First-principles data

We ran r2SCAN on tetragonal MnFeCo₂ in P4mm, tetragonal (uniaxial strain ε = +0.5% along [100]) and found that its N(E) within ~0.2 eV of EF is 0.727 states/eV per atom, its average Fermi velocity is 3.324 10⁵ m/s, its spin polarisation in the vicinity of the Fermi level is -34.32 % and its largest single-site spin moment (m_max) is 2.988 μB.
When Zr2Nb3C2N3 in R3m (-1% biaxial strain in the (11-20) plane) is calculated with PBEsol, the N(E) within ~0.2 eV of EF is 0.330 states/eV per atom, the strain energy per atom is 4.346 meV atom⁻¹ and the average in-plane stress (σxx + σyy)/2 (tensile > 0) is -6.104 GPa.
When In2SbCl in R-3m is calculated with PBEsol, the N(E) within ~0.2 eV of EF is 0.485 states/eV per atom and the average Fermi velocity is 5.096 10⁵ m/s.
When tetragonal KNi₂Se₂ in I4/mmm, tetragonal ((001) in-plane biaxial strain of +0.8%) is calculated with PBE, the N(E) within ~0.2 eV of EF is 1.200 states/eV per atom, the strain energy per atom is 0.489 meV atom⁻¹ and the average in-plane stress (σxx + σyy)/2 (tensile > 0) is 0.441 GPa.
When orthorhombic NaLaSi₄ in Pmmm, orthorhombic is calculated with PBE, the N(E) within ~0.2 eV of EF is 0.505 states/eV per atom.
Measurements on FeO (Fm-3m) find an ordered moment of 4.03 μB (for Fe, for the composition Fe₀.₉₉O, at 8 K, by neutron diffraction, on a powder). When B1 FeO is calculated with r2SCAN, the N(E) within ~0.2 eV of EF is 0.602 states/eV per atom, the average Fermi velocity is 3.254 10⁵ m/s, the spin polarisation in the vicinity of the Fermi level is -99.92 % and the largest single-site spin moment (m_max) is 3.678 μB.
Measurements on Au (Fm-3m) find a shear modulus of 27.5 GPa, a Young's modulus of 80 GPa (fcc, 298 K), a C11 of 186 GPa (fcc, single crystal, 298 K) and a C12 of 157 GPa (fcc, single crystal, 298 K). We ran r2SCAN on cubic Au in Fm-3m, cubic and found that its N(E) within ~0.2 eV of EF is 0.270 states/eV per atom, its average Fermi velocity is 14.27 10⁵ m/s, its GH is 18.73 GPa, its aggregate Young's modulus Y (VRH) is 54.00 GPa, its single-crystal elastic constant C11 is 169.6 GPa and its single-crystal elastic constant C12 is 147.4 GPa.
When monoclinic WP₂ in C2/m, monoclinic (uniaxial strain ε = -2.25% along [100]) is calculated with PBEsol, the N(E) within ~0.2 eV of EF is 0.259 states/eV per atom, the strain energy per atom is 9.731 meV atom⁻¹ and the longitudinal stress in uniaxial tension (+) or compression (−) is -9.652 GPa.